formula; space group; system; theory; remark; result; expt.
NbWS2Se2; P-6m2; neutral Nb vacancy, 24-atom cell, from the pure elements; MACE-MPA-0 (machine-learned potential); doubtful: it includes the strain energy of another functional's geometry; formation energy 4.06 eV; -
TiO2(B); -; -; DFT (LDA); -; volume 11.5 Å³ per atom; TiO2 (P42/mnm): volume = 10.38 Å³/atom (diffraction)
B2 TaW; -; (1 1 0) facet, 6.9 Å film; DFT-PBE; -; density of states within about 0.2 eV of the Fermi level 0.926 states/eV per atom; -
HfSnC2; Cm; -; SCAN; doubtful: it includes the strain energy of another functional's geometry; energy of mixing from SnC and HfC in the P63mc structure 210.7 meV/atom; -
Ge2SbAuTe5; P3m1; Al substituting for Ge (site 1 of 2), 1 in 8; optB88-vdW; -; density of states within about 0.4 eV of the Fermi level 0.492 states/eV per atom; -
Al3As2Sb; P3m1; (11-20) facet, 8.3 Å film; DFT-HSE06; -; ionization energy 5.55 eV; -
α-Fe; -; point defect V_Fe^{0}, 32-atom cell; DFT-PBE; -; "density of states within about 0.4 eV of the Fermi level 1.000 states/eV per atom; spin polarisation near the Fermi level 18.22 %; net spin moment of the cell 69.21 μB; largest spin moment on one atom 2.381 μB"; -
β-Ga2Se3; Cc; (010) surface, 17.5 Å film; HSE06@PBE; -; ionization energy 5.90 eV; -